Compound; Symmetry; System; Method; Calculated minimum direct band gap [eV]; lab value
RbSn2Br5; I4/mcm; geometry: r2SCAN-rVV10; G0W0 from HSE06; 4.34; optical gap = 3.08 eV (powder, 295 K, diffuse reflectance)
rutile GeO2; -; -; rVV10; 0.82; band gap = 4.68 eV (rutile, 10 K, optical absorption)
K2Te; Fm-3m; -; HSE06; 2.97; -
BaAl4Se7; Pc; -; HSEsol; 3.37; -
diopside (CaMgSi2O6); C2/c; -; PBE0; 7.73; -
monoclinic HfO2; -; geometry optimized with r2SCAN; QSGW with the vertex; 7.01; smallest direct gap = 5.61 eV (monoclinic, powder, 300 K, diffuse reflectance)
SbO2; Pna21; -; vdW-DF3-opt2; 2.08; band gap = 3.26 eV (powder, UV-vis absorption at room temperature)
rock salt CrN; -; geometry optimized with r2SCAN; G0W0 from HSE06; 2.01; -
GaSb; -; -; HSE06+D3; 1.10; band gap = 0.8 eV (80 K, optical absorption edge)
CaTi2O4-type MgCr2O4; -; -; PBE0; 5.02; MgCr2O4 (Fd-3m): optical gap = 1.95 eV (nanostructure, diffuse reflectance)
B2 CsBr; -; geometry: r2SCAN-rVV10; an optimally tuned hybrid with spin-orbit coupling; 7.41; band gap = 7.18 eV
FeOCl; Pmmn; at the r2SCAN+U+rVV10 geometry; GLLB-SC; 4.33; -